crystal & symmetry & system & method & remark & result & lab value \\
\hline
alpha-cadmium sulphate & Pmn2$_{1}$ & - & r2SCAN+rVV10 & - & volume 12.0 Å³/atom & volume 12.12 Å³/atom (diffraction) \\
marcasite ruthenium diphosphide & - & based on the r2SCAN crystal structure & PBEsol-1/2 & - & calculated band gap 0.78 eV & optical gap 0.8 eV (300 K, direct) \\
calomel (mercury(I) chloride) & - & - & LDA & without LO-TO splitting & top optical phonon 269 cm-1 & highest zone-centre phonon 270 cm⁻¹ (A1g symmetric Hg-Cl stretch, Raman) \\
spinel ZnCr2S4 & Fd-3m & - & r2SCAN+rVV10 & the highest polar mode's & TO phonon at Γ 376 cm⁻¹ & - \\